ordered Sc0.6In0.2Al0.2N (Imm2) was studied in HSE06, where its calculated band gap equals 1.96 eV.

the KBiS2(110) surface (P4/mmm) (thickness t = 11.8 Å) was studied in HSE03 (remark: doubtful: the step to a band edge, which was taken from another method's bands, may not hold here), where its calculated band gap equals 0.38 eV. In experiments on KBiS2 (R-3m), the optical gap is 1.55 eV (at room temperature, by diffuse reflectance, on a powder).

the MgAg2(001) surface (Immm) (thickness t = 4.4 Å) was studied in PBE, where its calculated band gap equals 0.00 eV.

Within PBE, the ordered Sn0.5Ge0.5(11-20) surface (R-3m) (8.8 Å film with H-terminated surfaces) is found to have a calculated band gap of 0.23 eV.

Within LDA, a two-dimensional crystal of MoSeTe (Pmma) (1 monolayer) is found to have a calculated band gap of 1.18 eV.

Within r2SCAN, Si4SnGe3 (P-43m) is found to have a calculated band gap of 0.42 eV.

The (111) facet of cubic diamond (C) (10.3 Å film with H-terminated surfaces) was studied in LDA, where its calculated band gap equals 2.85 eV. Experimentally, bulk C (diamond, Fd-3m) has a band gap of 5.4 eV (300 K).

CsAuBr3 perovskite (I4/mmm) was studied in HSE06@PBE, where its calculated band gap equals 1.16 eV. As measured, it has a band gap of 1.6 eV.